Compound  Space group  System  Method  Result  observed
As4CdCu3  I-42m  compare: mixture  DFT (PBEsol)  volume in PBEsol 20.76 Å³ per atom; formation energy in PBEsol 0.273 eV per atom  -
B2Fe  Pmmn  compare: mixture  DFT (PBEsol)  volume in PBEsol 7.48 Å³ per atom; formation energy in PBEsol -0.329 eV per atom; largest moment on an atom in PBEsol 0.00 μB  B2Fe (P6/mmm): volume 8.12 Å³/atom (diffraction)
B2HfIn3Ir12  P-4m2  compare: mixture  DFT (PBEsol)  volume in PBEsol 14.40 Å³ per atom; formation energy in PBEsol -0.288 eV per atom  -
B8NTi5  R-3m  compare: mixture  DFT (PBEsol)  volume in PBEsol 8.52 Å³ per atom; formation energy in PBEsol -1.208 eV per atom  -
Bi2O6Sn  P312  compare: mixture  DFT (PBEsol)  volume in PBEsol 14.35 Å³ per atom; formation energy in PBEsol -1.257 eV per atom  -
Co3TcTh2  C2/m  compare: mixture  DFT (PBEsol)  volume in PBEsol 16.13 Å³ per atom; formation energy in PBEsol -0.160 eV per atom; largest moment on an atom in PBEsol 0.43 μB  -